Within DFT-PBE, In2CrO6 (P-31m) (-3% uniaxial strain along [0001]) is found to have a theoretical VBM–CBM gap of 0.33 eV.

Within DFT-PBEsol, ordered Sn₀.₅Ge₀.₅S (#8) (biaxially strained by -1.5% in the (001) plane) is found to have a theoretical VBM–CBM gap of 0.00 eV.

jadeite (NaAlSi2O6) (C2/c) was studied in HSE06@PBE, where its theoretical VBM–CBM gap equals 7.44 eV.

In₃GaTe₂S₂ (#156) ((0001)-plane biaxial strain: +1.5%, cell clamped out of plane) was studied in PBE0@PBE, where its theoretical VBM–CBM gap equals 1.38 eV.

SnSi11 (P-4m2) was studied in hybrid DFT (HSE06), where its theoretical VBM–CBM gap equals 0.85 eV.

Within DFT-PBEsol, BaSrV₂O₆ (#123) is found to have a theoretical VBM–CBM gap of 0.00 eV.

Within DFT (r2SCAN), WSiC₂ (#122) (biaxially strained by -1% in the (001) plane) is found to have a theoretical VBM–CBM gap of 0.00 eV.

B₈N₇Sb (#42) was studied in rev-vdW-DF2 (remark: doubtful), where its theoretical VBM–CBM gap equals 0.65 eV.

Within DFT-PBEsol, ReCoNiAl (#99) is found to have a theoretical VBM–CBM gap of 0.00 eV.

Within DFT-PBEsol, AlBSb₂ (#160) (biaxially strained by +0.75% in the (0001) plane) is found to have a theoretical VBM–CBM gap of 0.00 eV.

tin dioxide (SnO₂) (#122) was studied in GW (G₀W₀@PBE), where its theoretical VBM–CBM gap equals 4.26 eV. When SnO2 (rutile, P42/mnm) is measured, the band gap is 3.8 eV (powder, UV-vis-NIR diffuse reflectance).

A sheet of SnGeSb4Te8 was studied in DFT-PBE, where its theoretical VBM–CBM gap equals 0.18 eV.

Within HSE06@PBE, strontium aluminum niobate (Sr₂AlNbO₆) (#123) is found to have a theoretical VBM–CBM gap of 2.54 eV.

Within DFT-PBE, ordered CdS₀.₅Se₀.₅ (#166) (using the Hg₂SSe cell parameters) is found to have a theoretical VBM–CBM gap of 0.00 eV.

Within GW (G₀W₀@PBE), hexagonal boron nitride (biaxially strained by -2% in the (0001) plane) is found to have a theoretical VBM–CBM gap of 5.29 eV. Measurements on unstrained BN (hexagonal, P63/mmc) find a band gap of 6.4 eV (approximate).

Within GW (G₀W₀@PBE), Li₆SbBi (#166) is found to have a theoretical VBM–CBM gap of 1.07 eV.

Within HSEsol, Cd₃Se₂Te (#164) is found to have a theoretical VBM–CBM gap of 0.00 eV.

PdAuAg₆ (#123) (-2% strain applied along the [001] axis) was studied in rVV10, where its theoretical VBM–CBM gap equals 0.00 eV.

ordered Cd₀.₂₅Zn₀.₇₅Se (#215) (using the CdZn₃S₄ cell parameters) was studied in HSE06@PBE, where its theoretical VBM–CBM gap equals 2.66 eV. Measurements on Cd0.25Zn0.75Se (alloy, F-43m) find a band gap of 2.46 eV (film, 15 K, photoluminescence).

niobium pentoxide (Nb₂O₅) (#59) (-1% strain applied along the [001] axis) was studied in HSE06@PBE, where its theoretical VBM–CBM gap equals 4.02 eV. As measured, unstrained Nb2O5 (amorphous) has a band gap of 3.4 eV.

K₂Li₂AsBr (#160) was studied in HSEsol, where its theoretical VBM–CBM gap equals 0.86 eV.

HfSnO₄ (#115) (external pressure of 5 GPa) was studied in DFT-PBE, where its theoretical VBM–CBM gap equals 2.08 eV.

Ge2SeTe (Pmn21) (+2.25% shear strain between [001] and [010]) was studied in DFT (LDA), where its theoretical VBM–CBM gap equals 0.00 eV.

ZrNbO₄ (#123) was studied in DFT-PBEsol, where its theoretical VBM–CBM gap equals 0.00 eV.

Within HSE03, Na3As (P63/mmc) is found to have a theoretical VBM–CBM gap of 0.60 eV.

Within DFT-PBE, altaite (lead telluride) (-1.5% strain applied along the [111] axis) is found to have a theoretical VBM–CBM gap of 0.70 eV. As measured, unstrained PbTe (NaCl type, Fm-3m) has a band gap of 0.29 eV (at L).

LuIn₂Ga (#123) (+1.6% strain applied along the [100] axis) was studied in RPBE, where its theoretical VBM–CBM gap equals 0.00 eV.

Within DFT-PBEsol, scandium niobate (ScNbO₄) (#65) is found to have a theoretical VBM–CBM gap of 2.13 eV. In the lab, ScNbO4 (monoclinic wolframite-type, P2/c) shows a band gap of 4.8 eV (powder, UV-vis diffuse reflectance).

Within WC, TiMoSi₂ (#25) is found to have a theoretical VBM–CBM gap of 0.00 eV.

Within DFT (r2SCAN), Sr₂BiNbO₆ (#38) is found to have a theoretical VBM–CBM gap of 3.66 eV.

Within GW (G₀W₀@PBEsol), O3-sodium cobalt oxide is found to have a theoretical VBM–CBM gap of 1.71 eV.

Within B3PW91, cubic cesium tin iodide (#221) (biaxially strained by -1.6% in the (111) plane) is found to have a theoretical VBM–CBM gap of 1.06 eV.